EuSi₂ (P6/mmm)
functional: r2SCAN
largest atomic moment: 6.73 μB
magnetisation: 0.00 T
size of the spin polarisation at Fermi level: 0.0 %
lead of parallel spins over the best other order: -20 meV per magnetic atom

BaLaAu (P6₃mc)
functional: r2SCAN+rVV10
largest atomic moment: 0.05 μB
magnetisation: 0.02 T
size of the spin polarisation at Fermi level: 27 %

LiCo2O4 (P2/m)
functional: r2SCAN+U
largest atomic moment: 1.02 μB
magnetisation: 0.00 T
lead of parallel spins over the best other order: -19 meV per magnetic atom

ThPd₃Al₂ (P6/mmm)
functional: r2SCAN
largest atomic moment: 0.14 μB
magnetisation: 0.05 T
size of the spin polarisation at Fermi level: 7 %
lead of parallel spins over the best other order: 26 meV per magnetic atom

BaIrF₆ (R3̄)
functional: r2SCAN
remark: the magnetic order is undecided
largest atomic moment: 0.51 μB
magnetisation: 0.10 T
lead of parallel spins over the best other order: 0.0 meV per magnetic atom

BaNi₄In (F4̄3m)
functional: r2SCAN
largest atomic moment: 0.29 μB
magnetisation: 0.11 T
size of the spin polarisation at Fermi level: 57 %
lead of parallel spins over the best other order: 9.5 meV per magnetic atom

ThNi (Pnma)
functional: r2SCAN+rVV10
largest atomic moment: 0.05 μB
magnetisation: 0.04 T
size of the spin polarisation at Fermi level: 14 %

Dy₂Tm₃Pd₂Tl (I4̄2m)
functional: r2SCAN
remark: 4f moments left out; the magnetic order is undecided
largest atomic moment: 0.05 μB
magnetisation: 0.04 T
size of the spin polarisation at Fermi level: 1 %

PbMnO₃ (P4mm)
functional: r2SCAN+U
largest atomic moment: 2.56 μB
magnetisation: 0.58 T
size of the spin polarisation at Fermi level: 77 %
lead of parallel spins over the best other order: 11 meV per magnetic atom

UZrSi (P4/nmm)
functional: r2SCAN
largest atomic moment: 0.68 μB
magnetisation: 0.15 T
size of the spin polarisation at Fermi level: 5 %
lead of parallel spins over the best other order: 7.9 meV per magnetic atom

CoAl₁₂ (I4/mmm)
functional: r2SCAN
largest atomic moment: 0.47 μB
magnetisation: 0.00 T
size of the spin polarisation at Fermi level: 0.0 %
lead of parallel spins over the best other order: -13 meV per magnetic atom

NbRuBi (I4mm)
functional: r2SCAN+rVV10
remark: the magnetic order is undecided
largest atomic moment: 0.43 μB
magnetisation: 0.06 T
size of the spin polarisation at Fermi level: 27 %

ordered FeAs₀.₅P₀.₅ (P2₁/c)
functional: r2SCAN
largest atomic moment: 1.57 μB
magnetisation: 0.00 T
size of the spin polarisation at Fermi level: 0.0 %
lead of parallel spins over the best other order: -94 meV per magnetic atom

AcPtSn (P63/mmc)
functional: r2SCAN+rVV10
largest atomic moment: 0.09 μB
magnetisation: 0.05 T
size of the spin polarisation at Fermi level: 36 %
lead of parallel spins over the best other order: 4 meV per magnetic atom

URh₂Si₂ (I4/mmm)
functional: r2SCAN
largest atomic moment: 2.32 μB
magnetisation: 0.00 T
size of the spin polarisation at Fermi level: 0.0 %
lead of parallel spins over the best other order: -108 meV per magnetic atom
measured: ordered moment 2 μB (ThCr2Si2 type, for U)

UIr2Si2 (P4/nmm)
functional: r2SCAN
largest atomic moment: 2.17 μB
magnetisation: 0.00 T
size of the spin polarisation at Fermi level: 0.0 %
lead of parallel spins over the best other order: -39 meV per magnetic atom
measured: ordered moment 0.1 μB (CaBe2Ge2 type, for U, neutron diffraction)

CaCu5-type EuCu₅
functional: r2SCAN
largest atomic moment: 6.73 μB
magnetisation: 0.93 T
size of the spin polarisation at Fermi level: 22 %
lead of parallel spins over the best other order: 15 meV per magnetic atom
measured: ordered moment 7 μB (single crystal, for Eu, 2 K, saturation magnetisation), saturation moment per atom 1.167 μB (single crystal, 2 K, saturation magnetisation)

EuNi2Ge2 (I4/mmm)
functional: r2SCAN
largest atomic moment: 6.71 μB
magnetisation: 0.00 T
size of the spin polarisation at Fermi level: 0.0 %
lead of parallel spins over the best other order: -14 meV per magnetic atom

CaAcNi4 (P6/mmm)
functional: r2SCAN
remark: the magnetic order is undecided
largest atomic moment: 0.21 μB
magnetisation: 0.00 T
size of the spin polarisation at Fermi level: 0.0 %
lead of parallel spins over the best other order: -1 meV per magnetic atom

SrSc₄Si₄ (Pmmn)
functional: r2SCAN
largest atomic moment: 0.07 μB
magnetisation: 0.01 T
size of the spin polarisation at Fermi level: 16 %
lead of parallel spins over the best other order: 8.8 meV per magnetic atom

ZrFe2Ge2 (I4/mmm)
functional: r2SCAN
remark: the magnetic order is undecided
largest atomic moment: 2.73 μB
magnetisation: 0.00 T
size of the spin polarisation at Fermi level: 0.0 %
lead of parallel spins over the best other order: -4 meV per magnetic atom

Ti₃SnH (Pm3̄m)
functional: r2SCAN+rVV10
remark: the magnetic order is undecided
largest atomic moment: 0.24 μB
magnetisation: 0.00 T
size of the spin polarisation at Fermi level: 0.0 %
lead of parallel spins over the best other order: -2 meV per magnetic atom

Th₂FeNiI (P6̄m2)
functional: r2SCAN
remark: the magnetic order is undecided
largest atomic moment: 2.33 μB
magnetisation: 0.15 T
size of the spin polarisation at Fermi level: 35 %
lead of parallel spins over the best other order: 1 meV per magnetic atom

CeN (Fm-3m)
functional: r2SCAN
remark: the magnetic order is undecided
largest atomic moment: 0.60 μB
magnetisation: 0.25 T
size of the spin polarisation at Fermi level: 66 %
lead of parallel spins over the best other order: 3 meV per magnetic atom